First-principles data

formula & symmetry & case & theory & remark & result & measured \\
\hline
Cu2 Mg1 Sn1 Te4 & I$\bar{4}$2m, #121 & point defect In$_{Sn}$, substituted fraction x = 1/4 & r²SCAN & - & unit-cell edge length a 6.204 Å; lattice parameter c 12.44 Å; average nearest-neighbor distance at the 4-coordinate dopant site 2.802 Å; relative variation of the volume per atom -0.208 % & - \\
Ba2UNiO6 & Fm-3m & - & r²SCAN & - & magnetic moment 0.20 μB/atom & - \\
PbSe2 & I4/mcm & Mg substituting for Pb, 1 in 8 & r²SCAN & doubtful: it includes the strain energy of another functional's geometry & substitutional energy -0.84 eV & - \\
Cr1 Hf2 N4 Zr1 & Pmmm, #47 & - & r2SCAN+SOC & - & magnetic moment 0.36 μB/atom & - \\
Cr1 N3 Ti2 & C2/m, #12 & point defect Bi$_{Ti}$ (site 2 of 3), 25% Bi substitution & r²SCAN & - & average nearest-neighbor distance at the 6-coordinate dopant site 2.787 Å; relative variation of the volume per atom 27.40 % & - \\
Co2 O7 P2 & P2$_{1}$/c, #14 & - & MACE-MPA-0 (machine-learned potential) & not the ground state & cell volume per atom 11.2 Å³/atom & volume = 10.99 Å³/atom (173 K, diffraction) \\
Cu2 Ge1 Hg1 S1 Se3 & Cm, #8 & (010) surface, film thickness 12.1 Å & LDA & - & ionization potential 5.43 eV & - \\
Bi2 Sc6 Zn1 & P$\bar{6}$2m, #189 & - & HSE06 & - & calculated electronic band gap 0.00 eV & - \\
ErAgW2O8 & C2/m & Mo substituting for W (4-fold site), 1 in 4 & r2SCAN+SOC & doubtful & calculated widest band gap in the vicinity of the Fermi level 2.296 eV; calculated energy of the lowest unoccupied state relative to the highest occupied state 2.296 eV & - \\
Ag1 Bi2 Cu1 In12 & I4/mmm, #139 & - & r²SCAN & - & cell volume per atom 25.4 Å³/atom & - \\
Hg1 O1 & P3$_{2}$21, #154 & point defect Ir$_{Hg}$, substituted fraction x = 1/12 & DD-r2SCANH & - & calculated energy of the lowest unoccupied state relative to the highest occupied state 0.779 eV; net μ$_{spin}$ per cell 1 μ_B; maximum atom-resolved spin moment 0.593 μ_B & - \\
CaLa4Y & P4/mmm & - & PET-MAD-S 1.6 (machine-learned potential) & without LO-TO splitting & top zone-centre optical mode 131 cm⁻¹ & - \\
Ni1 Si1 Th1 & I4$_{1}$md, #109 & - & MS-PBEl & - & DOS near E$_{F}$ (about ±0.2 eV) 0.853 states/eV per atom & - \\
Co2Ag & P-3m1 & (10-10) surface, 4.5 Å film & GGA-PBEsol & - & magnetic moment 1.14 μB/atom & - \\
Ba2 N3 Nb1 & C2/c, #15 & - & HSE06 & - & calculated direct band gap 2.969 eV & - \\
Ge1 Nb1 Ta1 & Pnma, #62 & (001) surface, film thickness 8.4 Å & r2SCAN+SOC & - & DOS near E$_{F}$ (about ±0.2 eV) 0.546 states/eV per atom & - \\
In7 Ni3 & Im$\bar{3}$m, #229 & point defect Mg$_{In}$ (4-fold site), substituted fraction x = 1/28 & vdW-DF2 & - & DOS near E$_{F}$ (about ±0.4 eV) 0.327 states/eV per atom & - \\
Co1 Cr1 I1 Li1 O6 & R3, #146 & - & RPA@r2SCAN & doubtful: it includes the strain energy of another functional's geometry & ΔH$_{mix}$ relative to LiCo$_{2}$IO$_{6}$ (R3) and LiCr$_{2}$IO$_{6}$ (R3) 25.42 meV per atom & - \\
BaCoF6 & R-3m & neutral Ba vacancy, 32-atom cell & r²SCAN & - & net μ$_{spin}$ per cell 18 μ_B; maximum atom-resolved spin moment 3.232 μ_B & - \\
Ga5AlN3Sb3 & Cm & neutral O interstitial, 36-atom cell & HSE06 & - & maximum host-atom displacement 0.469 Å & - \\
Nb8 Pt1 & - & (110)-oriented slab, film thickness ~14 Å & SOGGA & - & calculated electronic band gap 0.00 eV & - \\
CsSnSe3 & P-1 & - & HSEsol & - & calculated electronic band gap 2.00 eV & - \\
F10 H1 P1 Pb2 & P$\bar{1}$, #2 & - & DD-RSH-CAM & - & calculated widest band gap in the vicinity of the Fermi level 9.369 eV; calculated energy of the lowest unoccupied state relative to the highest occupied state 9.369 eV & - \\
Ga1 Ir2 Zn1 & Fm$\bar{3}$m, #225 & point defect v$_{Ga}^{×}$, 32-atom supercell & GGA-PBEsol & doubtful & DOS near E$_{F}$ (about ±0.4 eV) 0.483 states/eV per atom & - \\